Simulation summary

As measured, InBO3 (R-3c) has a volume of 10.36 Å³/atom (296 K, diffraction). Within DFT (r2SCAN), InBO₃ in No. 155 is found to have a cell volume per atom of 11.0 Å3/atom.
Within the study of adsorption in HSE06+D4 (starting from r2SCAN+rVV10's structures), the (010) surface of Ag2CdSnSe2S2 in Pc is found to have an adsorption energy of oxygen from HSE06 with the D4 dispersion correction of 2.44 eV, an adsorption energy of sulfur from HSE06 with the D4 dispersion correction of 0.83 eV and an E_ads(O) − E_ads(S) (HSE06+D4) of 1.61 eV.
Within DFT (r2SCAN), K2TeO4 in Pbcn is found to have a weighted surface energy of the Wulff shape of 0.44 J/m², a surface area fraction of the dominant form on the equilibrium crystal shape of 36 %, a Wulff shape flatness of 1.12, an equilibrium crystal shape (ECS) elongation of 1, a particle sphericity from the Wulff construction of 0.93 and a formation energy at a particle size of 5 nm of -1.502 eV atom⁻¹.
BaB3P5 in P-421m was studied in DFT (PBEsol), where its cell volume per atom equals 16.2 Å3/atom.
a TlAg₂AlS₄(101) slab in No. 82 was studied in r2SCAN+rVV10 (remark: may be polar), where its surface formation energy equals 0.63 J/m².
Within DFT (r2SCAN), Hf₃C₂S₂ in No. 166 is found to have a cell volume per atom of 16.3 Å3/atom.
Within DFT (r2SCAN), MgRu₂ZnSi₂ in No. 115 is found to have a magnetization M of 0.00 μB per atom.
FeBe₂ in No. 194 was studied in DFT (r2SCAN), where its max. atomic moment equals 2.47 μ_B, its saturation magnetisation μ_0M_s equals 0.97 T, its magnitude of the spin polarization at the Fermi level equals 14 % and its energy change from FM to the most stable non-FM ordering equals 57 meV per magnetic atom.
Li₃InSb₂ in No. 122 was studied in HSE06 with spin-orbit coupling, where its computed energy band gap equals 1.13 eV.
Ba₄LaIn₂SnO₁₀ in No. 123 was studied in DFT (r2SCAN), where its ΔE_f equals -2.55 eV atom⁻¹.
CsTlMgSnO₄ in No. 146 was studied in a hybrid's calculation of manganese's light (HSE06 ΔSCF on r2SCAN+U's structure, scaled to measurement), where its photon energy of Mn(II) emission equals 2.29 eV.
a Tb₂SeS(011̄2) slab in No. 160 was studied in RPBE (remark: on the Tb side of (01−12), next to Tb), where its RPBE energy barrier for N₂ dissociation from the molecularly adsorbed state equals 1.72 eV, its RPBE activation energy for N₂ dissociation from the gas phase equals 0.50 eV, its RPBE dissociative adsorption energy of N₂ (adjacent fragments) equals -2.70 eV and its N₂ dissociation TS energy (RPBE) equals 0.50 eV.